First-principles data

spinel cobalt chromite
functional: PBE+U
spin moment of Co: 2.45 μB
spin moment of Cr: 2.47 μB

trigonal antimony triiodide
functional: vdW-DF2
computed least direct gap: 1.92 eV
experimental value: band gap = 2.2 eV

wurtzite ZnO (P63mc), on the r2SCAN structure
functional: HSE
remark: on the structure from r²SCAN, of the electrons alone, at long wavelengths
refractive index: 1.93
birefringence: 0.0158
experimental value: refractive index = 2.029 (wurtzite, 300 K, one of two principal indices), size of the birefringence = 0.016 (zincite, at 589 nm, uniaxial positive)

alpha-divanadium carbide
functional: vdW-DF-cx
lattice constant a: 4.508 Å
lattice constant b: 5.698 Å
lattice constant c: 4.991 Å
experimental value: a = 4.57, b = 5.742, c = 5.026 Å (diffraction, on the paper's own axes)